First-principles data

Lu4NO3 (space group Pm-3m, #221) by SevenNet-0 (machine-learned potential) → isotropic shear modulus μ (Hill approximation) 73.28 GPa, polycrystalline Young's modulus (Hill) 190.7 GPa, stiffness matrix element C11 319.7 GPa, stiffness matrix element C12 79.88 GPa, stiffness matrix element C44 52.10 GPa, ν_VRH 0.301
TiGeO4 (space group I-4m2, #119), +2% (001) biaxial strain, out-of-plane dimension fixed by M06 → calculated energy gap 4.5 eV
WAs2 (space group P63/mmc, #194) by r2SCAN meta-GGA (remark: without LO-TO splitting) → top zone-centre optical mode 334 cm^-1
PtZnSi (space group F-43m, #216) by DFT (PBEsol) → softest optical mode frequency at q = 0 (negative if unstable) 192.4 cm^-1
Sn3SSe5 (space group R3, #146) by DFT-LDA → calculated energy gap 0.2 eV [expt.: Sn3SSe5 (alloy, P-3m1): optical gap = 1.41 eV (300 K, piezoreflectance)]
AgAl2AsSe2 (space group I-4m2, #119) by HSE06 hybrid DFT → average volume per atom 24 Å³ per atom
zincblende CdS (space group F-43m, #216), -1% axial strain in the [110] direction by HSE06 hybrid DFT → calculated energy gap 1.9 eV [expt.: unstrained CdS (sphalerite, F-43m): band gap = 2.42 eV (298 K)]
Ru2C (space group Pnnm) by HSE06 hybrid DFT → average volume per atom 11 Å³ per atom
Cd2HgSeTe2 (space group Cm, #8) by HSE12s → average volume per atom 33 Å³ per atom
GaAl2Sb3 (space group Immm, #71) by WC (remark: doubtful: it includes the strain energy of another functional's geometry) → ΔE_f 0.0 eV per atom
Mg2Cd3SeTe4 (space group R3m, #160) by HSE06 hybrid DFT → average volume per atom 33 Å³ per atom
Ba3Ti2S7 (space group I4/mmm, #139) by vdW-DF-cx (remark: doubtful: it includes the strain energy of another functional's geometry) → ΔE_f -1.9 eV per atom
MgHfO3 (space group R-3) by HSE06 hybrid DFT → calculated energy gap 6.7 eV
Ga4AlN2As3 (space group R3m) by WC (remark: doubtful: it includes the strain energy of another functional's geometry) → ΔE_f -0.3 eV per atom
delafossite PtCoO2 by r2SCAN meta-GGA → resistivity ρ at 300 K 4 uOhm cm [expt.: resistivity = 2.1 μΩ cm (delafossite, single crystal, in the basal plane, 295 K, four-probe a.c. transport)]
YNi3ZnAl (space group P2/m, #10) by DFT (PBEsol) → ΔE_f -0.5 eV per atom